Crystal & Symmetry & System & Method & Calculated energy band gap [eV] & experimental value \\
\hline
hexagonal AlN & P6$_{3}$/mmc & - & HSEsol & 6.19 & AlN (wurtzite, P63mc): band gap 6.2 eV (300 K, direct) \\
Bi2Pd & I4/mmm & - & r2SCAN+rVV10 & 0.00 & band gap 0 eV (a metal, no gap) \\
SnGeSe$_{2}$ & - & nanosheet & HSE06 hybrid DFT & 1.25 & - \\
zincblende SiGe & - & - & DFT-LDA & 0.50 & Si0.5Ge0.5 (alloy, amorphous): optical gap 1.45 eV (film, hydrogenated a-Si,Ge:H, about 50 at.% Ge, glow discharge, Tauc plot) \\